Computed values

* MgCd2ZnO4 (space group Pm): PBE+D4 theoretical smallest direct gap 0.538 eV
* monoclinic AlNbO$_{4}$: HSE06@PBE theoretical smallest direct gap 5.817 eV
* AlB$_{7}$N$_{8}$ (space group No. 8), at 4 GPa: GLLB-SC theoretical smallest direct gap 4.094 eV
* HfO$_{5}$W (space group No. 6), -1.5% biaxial strain in the (100) plane: DFT-PBE theoretical smallest direct gap 0.988 eV
* Ge$_{2}$O$_{6}$Ti (space group No. 5): DFT-HSE06 theoretical smallest direct gap 6.086 eV
* AlGaO$_{3}$ (space group No. 8): PBE0@PBE theoretical smallest direct gap 5.553 eV [lab value: AlGaO3 (alloy, R-3c): band gap 6.45 eV (film, XPS energy-loss onset)]
* LaNaS$_{2}$ (space group No. 166), at 4.5 GPa: PBE0@PBE theoretical smallest direct gap 4.376 eV
* half-Heusler GeHfPt (space group No. 216): DFT (LDA) theoretical smallest direct gap 0.916 eV